First-principles data

- O₅SnW (I4mm): DFT-PBEsol (remark: doubtful: it includes the strain energy of another functional's geometry) enthalpy of formation -1.6 eV atom⁻¹
- 8H-SZn, under uniaxial strain of -1% in the [0001] direction: DFT-r2SCAN mean transverse strain ε_trans 0.226 %
- CaCu5 (F-43m): DFT-PBE ρ 6.714 g/cm^3, mean nearest-neighbour (NN) spacing 2.631 angstrom, lattice parameter a 7.074 angstrom, mean first-shell distance ⟨R⟩ for the Cu site 2.686 angstrom
- SiSn (Pm): DFT (LDA) V/N 26 Å3/atom
- NiO (R3̄m), -1.2% (112̄0) biaxial strain: DFT-PBEsol V/N 9 Å3/atom; vs observed: unstrained NiO (Fm-3m): volume = 9.08 Å³/atom (diffraction)
- AsF₆Na (Fm3̄m): DFT (LDA) electron band mass 0.84 m_0
- MoNbS₈W₂ (Pmm2), +2% (010) biaxial strain: GFN1-xTB (tight binding) D(E) averaged from about 0.4 eV below to about 0.4 eV above EF 0.313 states/eV per atom, ΔE vs. the undeformed cell 8.356 meV atom⁻¹, mean biaxial stress (tension positive) 3.583 GPa
- B₂GaP₃ (Cmc2₁), -1.2% (100) biaxial strain: DFT-PBE lattice parameter a 3.397 angstrom, b 17.85 angstrom, c-axis length 5.588 angstrom, ρ 3.612 g/cm^3, mean nearest-neighbour (NN) spacing 2.019 angstrom, shortest B nearest-neighbour distance 1.959 angstrom
- CuPt-type GaInP₂, -1% (0001) biaxial strain: PET-OMAD-S (machine-learned potential) V/N 22 Å3/atom
- Si₄Ti₃Zr (Pm), external pressure of 2 GPa: DFT-r2SCAN lattice parameter a 5.065 angstrom, b 3.661 angstrom, c-axis length 6.618 angstrom, ρ 4.698 g/cm^3, mean nearest-neighbour (NN) spacing 2.496 angstrom, shortest Ti nearest-neighbour distance 2.556 angstrom
- AlLa₂O₆Sc (P6̄m2): DFT (LDA) enthalpy of formation -3.7 eV atom⁻¹
- tetragonal Si₂W (I4/mmm), -0.75% (100) biaxial strain: DFT-PBE (remark: without LO-TO splitting) ω_max(Γ) 448 1/cm; vs observed: Si2W (I4/mmm): highest zone-centre phonon = 450 cm⁻¹ (film, Raman scattering)
- Se₃Te (P4/mmm): DFT-PBEsol D(E) averaged from about 0.4 eV below to about 0.4 eV above EF 0.549 states/eV per atom, energy relative to the Cmmm ordering 44.80 meV atom⁻¹
- HfNW (Cm): PET-MAD-S 1.6 (machine-learned potential) V/N 13 Å3/atom
- HfTa4W2C7 (R3m), +0.75% biaxial strain in the (0001) plane: PET-OMat-S (machine-learned potential) ΔE vs. the undeformed cell 2.109 meV atom⁻¹, mean biaxial stress (tension positive) 4.024 GPa
- Br₃IMg₂ (P3m1): DFT-r2SCAN electron band mass 0.30 m_0
- HfPtTe₄ (P2/m), external pressure of 1 GPa: r2SCAN+D3(BJ) lattice parameter a 6.273 angstrom, b 3.992 angstrom, c-axis length 6.709 angstrom, ρ 8.738 g/cm^3, mean nearest-neighbour (NN) spacing 2.750 angstrom, shortest Te nearest-neighbour distance 2.705 angstrom
- In₄S₅Se (C2), +0.8% (010) biaxial strain: SevenNet-0+D3(BJ) (machine-learned potential) ΔE vs. the undeformed cell 0.676 meV atom⁻¹, mean biaxial stress (tension positive) 0.583 GPa
- Co₁₂Nb₃Ta (Pmm2), under uniaxial strain of -1.2% in the [010] direction: SevenNet-0 (machine-learned potential) ΔE vs. the undeformed cell 0.668 meV atom⁻¹, uniaxial stress σ (positive in tension) -1.542 GPa
- In2VPO8 (Amm2), +3.6% biaxial strain in the (001) plane, other dimensions held: DFT-r2SCAN theoretical smallest valence-to-conduction band gap at the same k-point 3.208 eV
- tetradymite-type Sb₂SeTe₂ (R3̄m), +0.75% (0001) biaxial strain: MACE-MPA-0+D3(BJ) (machine-learned potential) softest optical mode frequency at q = 0 (negative if unstable) 53.59 1/cm
- In3GaP4 (P-4m2), -0.8% biaxial strain in the (001) plane: PBE+D3 ΔE vs. the undeformed cell 1.055 meV atom⁻¹, mean biaxial stress (tension positive) -0.768 GPa
- GeSSe (P3m1): PBE+D3(BJ) (remark: without LO-TO splitting) ω_max(Γ) 348 1/cm
- InGa5Al2N8 (I-4m2), +0.5% biaxial strain in the (001) plane: DFT-PBEsol electron band mass 0.18 m_0